According to vdW-DF2, beta-Nb3Br8 (remark: without LO-TO splitting) has a highest-frequency Γ mode without LO–TO splitting of 274 cm^-1. In experiments on it, the highest zone-centre phonon is 310 cm⁻¹ (300 K, polarized Raman scattering).
According to r2SCAN0, TiOCl (Pmmn, #59) has a unit-cell edge length a of 3.407 angstrom, a cell length b of 3.760 angstrom and a unit-cell parameter c of 8.285 angstrom. Measurements on TiOCl (Pmmn) find a = 3.789 Å (orthorhombic layered, 293 K, powder x-ray diffraction, on the paper's own axes).
According to AM05, EuB6 (Pm-3m, #221) has a theoretical bandgap of 0.00 eV.
According to rVV10, ZrB12 (Fm-3m, #225) has a unit-cell edge length a of 7.412 angstrom. Experiment gives it a = 7.408 Å.
At the HSEsol level, NaCl-type LaSb shows a theoretical bandgap of 0.00 eV. Measurements on it find a band gap of 0 eV (NaCl type, a metal, no gap).
At the AM05 level, 2-MnP4 shows a mean atomic volume of 14.1 A^3/atom. Experimentally, it has a volume of 14.61 Å³/atom (diffraction).
According to DFT-PBEsol, A15 Nb3Au has a mean atomic volume of 17.3 A^3/atom. In experiments on it, the volume is 17.66 Å³/atom (diffraction).
According to DFT-r2SCAN, K2Te (Fm-3m, #225) has a unit-cell edge length a of 8.189 angstrom. Experiment gives it a = 8.168 Å (antifluorite).
At the optB88-vdW level, TiCl4 (P2_1/c, #14) shows a formation energy of -1.83 eV per atom.
According to HSEsol, PbTaSe2 (P-6m2, #187) has a unit-cell edge length a of 3.413 angstrom and a unit-cell parameter c of 9.320 angstrom. In experiments on PbTaSe2 (P-6m2), a = 3.44, c = 9.35 Å (diffraction).
At the LAK level, Ba2B10O17 (P-1, #2) shows a unit-cell edge length a of 6.740 angstrom, a cell length b of 9.928 angstrom, a unit-cell parameter c of 10.077 angstrom, an α of 76.67 deg, an angle between the a and c axes of 83.10 deg and a unit cell angle ∠(a, b) of 73.35 deg.
According to r2SCAN+D3, mcconnellite (CuCrO2) (remark: the highest of several in any direction; with HSE06's ε∞) has an ω_LO(Γ) of 779 cm^-1.
According to DD-r2SCANH with spin-orbit coupling, Cs2CuNbSe4 (Fddd, #70) (based on the r²SCAN-rVV10 crystal structure) has a theoretical minimum direct energy gap of 3.56 eV.
According to HSE06+D3, cubic RuSe2 has a theoretical minimum direct energy gap of 1.60 eV.
According to r2SCAN+rVV10 with independent particles and HSE06's gap, where absorption reaches 1 per μm, zincblende GaSb (F-43m, #216) (based on the r²SCAN-rVV10 crystal structure) has a theoretical E_g^opt of 0.94 eV. In experiments on it, the band gap is 0.72 eV (sphalerite).
At the AM05 level, spinel ZnCr2S4 (Fd-3m) (remark: without LO-TO splitting) shows a highest-frequency Γ mode without LO–TO splitting of 383 cm^-1.
At the PBE+D3 level, monoclinic LiBO2 shows a formation energy of -2.42 eV per atom. In experiments on LiBO2 (P21/c), the formation enthalpy is -246.7 kcal/mol (298 K).
According to r2SCANh, CeSn3 (Pm-3m, #221) has an elastic constant C33 of 87.7 GPa, an elastic constant C44 of 33.4 GPa and an elastic constant C66 of 33.4 GPa.
At the r2SCAN+D4 level, PbFeO(BO3) (Pnma) shows a formation energy of -1.95 eV per atom.
According to r2SCAN+rVV10, empressite (AgTe) has a cohesive energy (E_c) of 2.89 eV per atom.
According to RPBE, WOF4 (P-1, #2) (remark: it relaxed far from the starting structure) has a unit-cell edge length a of 6.095 angstrom, a cell length b of 9.739 angstrom, a unit-cell parameter c of 9.778 angstrom, an α of 110.04 deg, an angle between the a and c axes of 89.33 deg and a unit cell angle ∠(a, b) of 89.69 deg.
At the HSE06 with spin-orbit coupling level, LaOBr (P4/nmm) (on the r2SCAN structure) shows a theoretical minimum direct energy gap of 5.13 eV. Experiment gives it a band gap of 5.35 eV (powder, diffuse reflectance).
According to PET-MAD (a learned potential that was trained on r2SCAN), at its own relaxed structure and not DFT's, smithsonite (ZnCO3) (R-3c, #167) has a mean atomic volume of 9.3 A^3/atom. As measured, it has a volume of 9.39 Å³/atom (diffraction).
According to HSE06+D3, rocksalt EuTe (remark: without LO-TO splitting) has a highest-frequency Γ mode without LO–TO splitting of 117 cm^-1. Experiment gives EuTe (Fm-3m) a highest zone-centre phonon of 110 cm⁻¹ (at 5 K, by far-infrared transmission, on a film).
According to revTPSS, face-centered cubic Pt has a spin moment at the Pt site of 0.00 μB.
At the DFT (LDA) level, 6H-Ba3ZnSb2O9 shows a formation energy of -2.41 eV per atom.
At the B3LYP level, holmium orthoferrite (HoFeO3) shows a unit-cell edge length a of 5.618 angstrom, a cell length b of 7.671 angstrom and a unit-cell parameter c of 5.296 angstrom. Measurements on it find a = 5.582, b = 7.585, c = 5.268 Å (orthorhombic perovskite, 7 K, Pnma setting, powder X-ray diffraction, on the paper's own axes).
According to DFT-r2SCAN, Ca2CuO3 (Immm, #71) has a spin moment at the Cu site of 0.47 μB. In experiments on it, the ordered moment is 0.1 μB (for Cu, approximate value).
According to r2SCAN+rVV10, zincblende AlP (F-43m, #216) has an elastic constant C33 of 138 GPa, an elastic constant C44 of 66.5 GPa and an elastic constant C66 of 66.5 GPa.
According to RPBE, pyrochlore Nd2Zr2O7 has a mean atomic volume of 14.5 A^3/atom. In experiments on it, the volume is 13.86 Å³/atom (diffraction).
According to TASK, defect chalcopyrite HgIn2Te4 (based on the r²SCAN-rVV10 crystal structure) has a theoretical bandgap of 1.47 eV. In the lab, it shows a band gap of 0.86 eV.
At the r2SCAN+D3 level, Ca(OH)2 (P-3m1) shows a highest Γ-point phonon frequency including LO-TO splitting of 3818 cm^-1.